{"compound": "MoSSe", "system": "nanosheet, in-plane strain: +2%, biaxial", "method": "Stillinger-Weber (force field)", "E_strain [meV/atom]": 9.263, "average in-plane stress σ2D (+ tensile, − compressive) [N/m]": 2.365}
{"compound": "fluorite magnesium fluoride", "space_group": "Fm-3m", "system": "-3% uniaxial deformation along [110], cell otherwise fixed", "measured": "unstrained MgF2 (P42/mnm): band gap = 12.4 eV (reflectance)", "method": "GW (G₀W₀@PBE)", "calculated bandgap [eV]": 10.27}
{"compound": "ZrGeO4 (zirconium germanate)", "space_group": "I-4m2", "system": "under biaxial strain of +3% in the (110) plane", "method": "r2SCAN", "lattice strain perpendicular to the (110) planes [%]": -3.325}
{"compound": "Mg6N2PSb", "space_group": "P4/mmm", "method": "WC", "calculated Eg (direct) [eV]": 1.298}